Q: What does HSE06 give for BaZnAl3 [I4mm]?
A: The bulk modulus is 53 GPa.

Q: What does r2SCAN+rVV10 give for B2 CoFe [Pm-3m] (-2.4% biaxial strain in the (110) plane)?
A: The density of states within about 0.2 eV of the Fermi level is 0.384 states/eV per atom, the mean Fermi velocity is 6.127 10⁵ m/s, the spin polarisation near the Fermi level is -33.34 %, the largest spin moment on one atom is 3.050 μB, the energy relative to the unstrained cell is 19.32 meV/atom and the mean in-plane stress, positive in tension is -12.12 GPa.
Measurements on unstrained CoFe (ordered CsCl type, Pm-3m) find an ordered moment of 3.05 μB (for Fe, approximate).

Q: What does TPSSh give for MgBe$_{5}$S$_{2}$Te$_{4}$ [P3m1, #156] (-3% [0001] uniaxial strain)?
A: The calculated band gap is 1.50 eV.

Q: What does r2SCAN give for K$_{2}$Mg$_{2}$Si$_{2}$O$_{7}$ [P$\bar{3}$1m, #162]?
A: The calculated band gap is 6.06 eV.

Q: What does PBEsol give for ilmenite NiTiO$_{3}$ [R$\bar{3}$, #148] (+3% [1$\bar{1}$00] uniaxial strain) (remark: not the ground state)?
A: The lowest optical phonon at the zone centre (negative if imaginary) is 190.1 cm⁻¹.

Task: estimate the r2SCAN result for Zr$_{3}$CuAu$_{2}$Ga$_{3}$Sn$_{3}$ [P$\bar{1}$, #2] (ε$_{biax}$ = -3% in the (010) plane) (remark: without LO-TO splitting).
Answer: highest zone-center phonon 240 cm-1

Q: What does PBEsol give for NbRhSn [F-43m]?
A: The Poisson's ratio (Hill average) is 0.324, the longitudinal speed of sound in a polycrystal is 5.412 km/s, the transverse speed of sound in a polycrystal is 2.762 km/s and the elastic Debye temperature is 344.3 K.

Q: What does PBEsol give for Rb2K2BeP2 [R3m]?
A: The hole mass (harmonic mean over directions) is 2.020 m_e, the shear modulus (Hill average) is 8.07 GPa, the Young's modulus (Hill average) is 21.04 GPa, the highest zone-centre vibration of the computed cell is 853.0 cm⁻¹, the energy of mixing from Rb4BeP2 and K4BeP2 in the R-3m structure is 5.654 meV/atom and the Poisson's ratio (Hill average) is 0.303.

Task: estimate the SevenNet-l3i5 (machine-learned potential) result for Sc$_{2}$Se$_{2}$O$_{6}$ClF [Pm, #6].
Answer: formation energy -2.06 eV/atom

Task: estimate the r2SCAN result for RhPt$_{2}$Sn$_{2}$ [P$\bar{3}$m1, #164] (at the lattice parameters of RhPt$_{2}$Ga$_{2}$).
Answer: mean distance to the nearest neighbour 2.517 Å and mean distance from the Sn site to its 8 nearest neighbours 2.559 Å

Q: What does r2SCAN give for Y$_{2}$ScAg [P4mm, #99]?
A: The density of states within about 0.2 eV of the Fermi level is 1.476 states/eV per atom, the mean Fermi velocity is 2.312 10⁵ m/s, the Drude plasma energy (mean over directions) is 3.196 eV, the Drude plasma energy (in the basal plane) is 3.612 eV, the Drude plasma energy (along c) is 2.134 eV and the resistivity times mean free path, ρλ (mean over directions) is 13.70 10⁻¹⁶ Ω m².

Task: estimate the PBEsol result for MgZr$_{3}$Pt$_{2}$PdAl$_{2}$ [Amm2, #38].
Answer: bulk modulus 146 GPa

Task: estimate the HSE06 result for Ga [Cmcm, #63] (under an applied pressure of 12 GPa) (remark: doubtful: it relaxed to a cell whose proportions differ from the given one's by over 8%).
Answer: calculated band gap 0.00 eV
In experiments on Ga (Cmce) at ambient pressure, the band gap is 0 eV (a metal, no gap).

Q: What does TASK give for Al4TeSe3At4 [P1] (remark: doubtful)?
A: The electron effective mass is 0.46 m_e.

Task: estimate the PBEsol result for Ca$_{6}$PtAg [Amm2, #38] (+0.75% [010] uniaxial strain).
Answer: volume 31.1 Å³/atom

Q: What does optB86b-vdW give for HgI [Cmme, #67] (remark: without LO-TO splitting)?
A: The highest zone-center phonon is 123 cm-1.
In experiments on HgI (I4/mmm), the highest zone-centre phonon is 194 cm⁻¹ (Raman and infrared spectroscopy).